Simulation summary

Al₄CuIr₃ in #139, I4/mmm chemical order, 50% hetero-pairs / PBEsol / ΔH_f: -0.76 eV per atom
GaAl3P3As in P3m1 / r2SCAN / compression modulus: 86 GPa
ZrNb2Pt in Ama2, at 6 GPa / r2SCAN / cell parameter a: 5.196 Å / b lattice parameter: 7.377 Å / cell parameter along the c axis: 7.349 Å / density: 11.13 g/cm³ / avg. NN distance r_NN: 2.665 Å / shortest bond length from Zr to its first coordination sphere: 2.583 Å
bismuth niobate (BiNbO₄) in #15, under biaxial strain of +0.75% in the (010) plane / PBEsol / mean atomic volume: 13.1 Å³ per atom [experiment: unstrained BiNbO4 (P-1): volume 13.55 Å³/atom (diffraction)]
CoNi3Cu4 in Cmm2 / r2SCAN / ΔH_f: 0.09 eV per atom
bcc germanium / WC / density of electronic states g(E) within roughly 0.2 eV on either side of the Fermi level: 0.500 states/eV per atom / mean Fermi velocity ⟨v_F⟩: 15.61 10⁵ m/s
AgMgRbTe₂ in #67 / DD-r2SCANH / calculated band gap E_g: 3.52 eV
PtRh₅Fe₂ in #139 / r2SCAN / net spin moment: 1.04 μB/atom